## Sn4CuAg [P4/mmm, #123]
MACE-MPA-0 (machine-learned potential) results
compression modulus: 57 GPa

## WVS3Te [P3m1]
HSE06+D3(BJ) results
remark: doubtful
calculated energy gap: 0.35 eV

## ordered CdS0.25Se0.25Te0.5 [R-3m, #166], pressurized to 1.5 GPa
DFT (PBEsol) results
calculated energy gap: 0.00 eV

## rhombohedral bismuth ferrite [R3c, #161], (10-10) biaxial strain, ε = -2%
DFT (PBEsol) results
V/N: 11.9 Å³ per atom
observed: unstrained BiFeO3 (R3c): volume = 12.40 Å³/atom (10 K, diffraction)

## ordered Cs0.5KRb0.5AuP [Pm, #6], (001) biaxial strain, ε = +2%
hybrid DFT (HSE06) results
longest center-to-vertex distance in the Rb coordination polyhedron: 4.102 Å
(001) out-of-plane strain: -2.230 %

## HfSrAs2O8 [P-3m1, #164]
PET-OMat-S (machine-learned potential) results
frequency of the lowest Γ-point optical mode (negative values denote imaginary frequencies): -65.54 1/cm

## ordered AlP0.5Sb0.5 [R3m, #160], pressurized to 2 GPa
DFT (PBEsol) results
V/N: 23.9 Å³ per atom

## CuPt2Co [P4/mmm, #123]
PBEsol+SOC results
electronic DOS in a window of about ±0.2 eV centered on the Fermi energy: 0.806 states/eV per atom
largest local magnetic moment (spin contribution): 1.942 Bohr magnetons
largest magnitude of the atomic orbital moment μL: 0.064 Bohr magnetons

## SnAuLa [P6_3mc, #186]
hybrid DFT (HSE06) results
frequency of the lowest Γ-point optical mode (negative values denote imaginary frequencies): 53.76 1/cm

## zinc-blende BeS [F-43m]
hybrid DFT (HSE06) results
remark: doubtful: it includes the strain energy of another functional's geometry
energy difference ΔE with respect to the wurtzite phase: -6.93 meV per atom

## Al2PtIr [P4/mmm, #123]
optPBE-vdW results
electronic DOS in a window of about ±0.2 eV centered on the Fermi energy: 0.226 states/eV per atom
average electron speed at the Fermi level: 9.448 10⁵ m/s
G_Hill: 87.70 GPa
Hill Young's modulus EH: 230.1 GPa
elastic stiffness coefficient c11: 303.5 GPa
elastic stiffness coefficient c12: 154.9 GPa

## Nb2TaRh [P4/mmm]
DFT (PBEsol) results
formation energy from the elements: -0.22 eV per atom

## AgNaS [P4/nmm, #129]
PET-OMAD-S (machine-learned potential) results
compression modulus: 46 GPa

## ordered Mg0.8Zn0.2O [R-3m, #166], pressurized to 6 GPa
DFT (PBEsol) results
V/N: 9.1 Å³ per atom

## K3SbS2Se2 [Fmm2, #42]
DFT (PBEsol) results
transverse elastic wave velocity in the polycrystal: 1.282 km s⁻¹
Debye temperature derived from elastic moduli: 137.2 K

## CuPdLa2 [Amm2, #38]
DFT-LDA results
V/N: 23.5 Å³ per atom

## GaZn2Nb [P4/mmm, #123], -0.75% [100] uniaxial strain
DFT (r2SCAN) results
V/N: 14.9 Å³ per atom

## SnThK2S4 [P2/m, #10], fixed Tl2ThSnS4 cell
DFT (PBEsol) results
frequency of the lowest Γ-point optical mode (negative values denote imaginary frequencies): 54.86 1/cm
relative permittivity εr (electronic contribution, averaged over directions): 6.103
polarization-averaged long-wavelength refractive index: 2.470

## Sn5GeSi4C2 [Cm], -2% biaxial strain in the (001) plane
DFT (PBEsol) results
frequency of the lowest Γ-point optical mode (negative values denote imaginary frequencies): 49.53 1/cm

## KTiF2Cl2 [P4/mmm]
DFT (r2SCAN) results
calculated energy gap: 0.00 eV

## Sc4ZnP4S [R3m, #160]
DFT (PBEsol) results
frequency of the lowest Γ-point optical mode (negative values denote imaginary frequencies): 13.36 1/cm

## MgBeSn2As4 [I-4]
hybrid DFT (HSE06) results
calculated minimum direct energy gap: 1.246 eV
direction-averaged hole mass mh (harmonic mean): 0.190 m₀

## Mo2WS5Te [Cm, #8]
rVV10 results
direction-averaged hole mass mh (harmonic mean): 0.879 m₀

## Au2AgTeSe3Br [Cm, #8]
DFT (r2SCAN) results
formation energy from the elements: -0.07 eV per atom

## AlPdTi [P6_3/mmc, #194]
DFT (r2SCAN) results
lattice constant a: 4.453 Å
unit-cell parameter c: 5.315 Å
mass per unit volume: 6.596 g/cc
nearest-neighbor distance averaged over all atoms: 2.600 Å

## hcp Ag [P63/mmc], -2% biaxial strain in the (11-20) plane
GFN1-xTB (tight binding) results
E(ε) − E(0): 5.595 meV per atom
avg. in-plane stress (+ = tension): -1.960 GPa

## Na2TiTeO6 [Fm-3m]
hybrid DFT (HSE06) results
energy at which optical absorption first reaches 10 per micrometre: 4.815 eV
R at 589 nm: 10.71 %
index of refraction at 589 nm: 1.973
optical constant k at λ = 589 nm: 0.000
index of refraction at 193 nm: 1.453
optical constant k at λ = 193 nm: 0.946

## LiScS2 [R-3m, #166]
r2SCAN+D3(BJ) results
relative permittivity εr (electronic contribution, averaged over directions): 4.829
polarization-averaged long-wavelength refractive index: 2.197
refractive index difference ne − no: -0.462

## Ti2SnCaO6 [Amm2, #38]
DFT (r2SCAN) results
direction-averaged hole mass mh (harmonic mean): 1.272 m₀
G_Hill: 52.65 GPa
Hill Young's modulus EH: 133.4 GPa
Poisson's ratio νH in the Hill approximation: 0.267
polycrystalline longitudinal sound velocity: 6.046 km s⁻¹

## Sn2CdPbSe4 [P2/m, #10], (001) biaxial strain, ε = +0.8%
PET-OMAD-S (machine-learned potential) results
V/N: 26.0 Å³ per atom

## Ca2N2S [C2/c, #15], -0.8% [010] uniaxial strain
SevenNet-l3i5 (machine-learned potential) results
V/N: 17.5 Å³ per atom

## ScAgCs2Cl6 [Fm-3m, #225]
hybrid DFT (HSE06) results
calculated minimum direct energy gap: 4.971 eV